First-principles data

compound; symmetry; system; theory; remark; result; lab value
Sc6Bi3SbTe2; C2; -; DFT (PBEsol); doubtful: it relaxed to a cell whose proportions differ from the given one's by over 8%; "DOS within ~0.4 eV of E_F 0.465 states/eV per atom; highest zone-center phonon frequency of the computed cell 215.8 cm-1; ΔE_mix vs. Immm Sc3Sb2Te and Immm Sc3Bi2Te -0.105 meV atom⁻¹"; -
hafnium tin vanadium selenide (Hf2SnVSe8); P3m1, No. 156; -; DFT-LDA; -; "DOS within ~0.4 eV of E_F 0.324 states/eV per atom; spin polarisation near the Fermi level 60.51 %; maximum site-projected spin moment 1.444 μB"; -
intermetallic Hf2Al; P6_3/mmc, No. 194; on the lattice of Nb2Al; AM05; -; DOS within ~0.2 eV of E_F 0.784 states/eV per atom; -
zirconium palladium silicide (Zr6PdSi2); P-62m, No. 189; -; PET-MAD-S 1.6 (machine-learned potential); -; ΔH_f -0.6 eV atom⁻¹; -
Ca3SeC3; Cmmm; +0.5% uniaxial strain along [010]; PET-MAD-S 1.6+D3(BJ) (machine-learned potential); -; cell volume per atom 21 Å³ per atom; -
CaMgSe2; R-3m; -; DFT (PBEsol); -; bulk elastic modulus 58 GPa; -
intermetallic RhPt2Al4; R-3m, No. 166; -; AM05; -; cell volume per atom 15 Å³ per atom; -
GeHfO3; R3m, No. 160; -; DFT (PBEsol); -; "stiffness matrix element C13 86.17 GPa; stiffness matrix element C33 129.7 GPa; stiffness matrix element C44 44.64 GPa; Poisson's ratio (Voigt–Reuss–Hill average) 0.332; speed of sound (longitudinal, polycrystalline) 5.197 km s⁻¹; polycrystalline transverse sound velocity 2.606 km s⁻¹"; -
barium magnesium oxide (BaMg2O3); Immm, No. 71; at 4 GPa; r2SCAN+D3(BJ); -; cell volume per atom 13 Å³ per atom; -
wurtzite indium arsenide; P6_3mc, No. 186; -1% uniaxial strain along [11-20]; r2SCAN meta-GGA; -; "strain energy 0.704 meV atom⁻¹; uniaxial stress (+ tensile, − compressive) -0.797 GPa"; -
Cs2Rb2BeAsP; R3m, No. 160; -; DFT (PBEsol); -; ΔH_f -0.4 eV atom⁻¹; -
BaRuAs; P4/nmm; -; HSE06 hybrid DFT; -; frequency of the lowest Γ-point optical mode (negative values denote imaginary frequencies) 63.17 cm-1; -
potassium cadmium arsenide (K4CdAs2); R-3m, No. 166; -; DFT (PBEsol); -; cell volume per atom 38 Å³ per atom; volume = 38.42 Å³/atom (diffraction)
cadmium mercury tin selenide (CdHg3Sn4Se4); P3m1, No. 156; -; r2SCAN meta-GGA; -; ΔE_mix vs. P3m1 HgSnSe and P3m1 CdSnSe 6.472 meV atom⁻¹; -
hafnium titanium sulfide (Hf2TiS6); P-3m1, No. 164; -1% biaxial strain in the (0001) plane; DD-RSH-CAM; -; calculated smallest valence-to-conduction band gap at the same k-point 1.689 eV; -
InAlB2P4; Pmm2, No. 25; at 2.5 GPa; DFT (PBEsol); -; cell volume per atom 16 Å³ per atom; -